Calculated properties

Within r²SCAN, LuNi4P2 (001) [P42/mnm] (8.9 Å film) is found to have a work function of 4.34 eV. A two-dimensional (2D) nanosheet of ordered Sn0.5Ge0.5Se2 [P2/m] (1 layer) was studied in vdW-DF-cx, where its formation enthalpy equals -0.19 eV per atom. Within revPBE, Nb4SiCN2 [I4/mmm] is found to have a volume of 12.7 Å³/atom. Within WC, P substituting for S (site 4 of 5) in Mg3Zn3S5Se [P3m1] (20% P) (remark: doubtful) is found to have a net magnetic moment of the simulation cell (spin only) of 0.324 Bohr magnetons and a maximum local spin moment of 0.112 Bohr magnetons. Within GGA-PBEsol, a substitutional carbon impurity at the nitrogen site (site 2 of 3) in GaAl5N6 [P31m] (1 in 18) is found to have a substitution energy E_sub of 4.89 eV. Within GGA-PBE, a sheet of ZrTiTe3Se is found to have a calculated Eg of 0.00 eV. Neutral aluminum on the arsenic site (next to 2 Al and 2 In) in ordered In0.25Al0.75As [P-4m2] (32-atom cell) was studied in DFT-LDA, where its maximum local spin moment equals 0.000 Bohr magnetons. A substitutional arsenic impurity at the selenium site in cubic palladium diselenide (1 in 16) was studied in r²SCAN, where its lattice constant a equals 6.225 Å, its mean dopant-site bond length (CN = 4) equals 2.512 Å and its volumetric strain based on volume per atom equals -0.580 %. A (010) slab of herzenbergite (tin(II) sulfide) (4.0 Å film) was studied in GGA-PBEsol (remark: doubtful: it includes the strain energy of another functional's geometry), where its surface energy γ equals 0.36 J/m2. Within PW91, SnSi2Ge3 [Imm2] is found to have a calculated Eg of 0.29 eV. alpha-quartz-type beryllium fluoride (0001) (7.0 Å film) was studied in HSE06@PBE, where its calculated min. direct gap equals 9.463 eV. Within EAM (force field), CoAg2Cu [P4mm] is found to have a K0 of 124 GPa. In experiments on bulk SrSb2O6 (P-31m), the band gap is 5.0 eV (powder, optical). rosiaite-type strontium metaantimonate (10-11) (7.0 Å film) was studied in HSE06@PBE, where its calculated Eg equals 3.98 eV. Within PET-OMat-S (machine-learned potential), Ga2AlP2As [P3m1] is found to have a formation enthalpy of -0.44 eV per atom. Within GGA-PBE, a neutral vacant aluminum site (site 2 of 3) in ZnAl6 [R-3m] (28-atom cell, Al-rich) is found to have a formation enthalpy of 0.83 eV. Within r2SCAN+rVV10, Cu3In2AlO6 [C2/m] is found to have an effective mass of electrons of 0.53 m_0.